{"compound": "AlKTe2", "space_group": "Cccm, no. 66", "method": "GGA-PBEsol", "computed direct gap Eg,dir [eV]": 1.762}
{"compound": "Zr2SiGeO8", "space_group": "I-4m2", "method": "GGA-PBEsol", "computed direct gap Eg,dir [eV]": 4.857}
{"compound": "2H-CuGaO2", "space_group": "P63/mmc", "method": "r2SCAN meta-GGA", "computed direct gap Eg,dir [eV]": 2.139, "experiment": "CuGaO2 (Pna21): band gap 1.47 eV (powder, diffuse reflectance absorption edge)"}
{"compound": "Cd4Ba2Si3GeO14", "space_group": "Pm, no. 6", "system": "using the Ba2Zn4Si3GeO14 cell parameters", "method": "GGA-PBEsol", "computed direct gap Eg,dir [eV]": 2.453}
{"compound": "Sn3Mg4S7", "space_group": "Imm2, no. 44", "system": "under 1.5 GPa pressure", "method": "GW (G₀W₀@r²SCAN)", "computed direct gap Eg,dir [eV]": 1.080}
{"compound": "C18Br6", "space_group": "Fdd2", "system": "at 4.5 GPa", "method": "DD-RSH-CAM", "computed direct gap Eg,dir [eV]": 1.934}
{"compound": "AlCdAgTe3", "space_group": "Cm, no. 8", "system": "(001)-plane biaxial strain: -0.8%", "method": "HSE06 hybrid DFT", "computed direct gap Eg,dir [eV]": 1.310, "E_strain [meV/atom]": 0.775, "⟨σ∥⟩ (tension positive) [GPa]": -0.475}
{"compound": "AlInZn3Se6", "space_group": "R3, no. 146", "system": "+3% equibiaxial strain in (0001), other strain components zero", "method": "GGA-PBEsol", "computed direct gap Eg,dir [eV]": 1.107}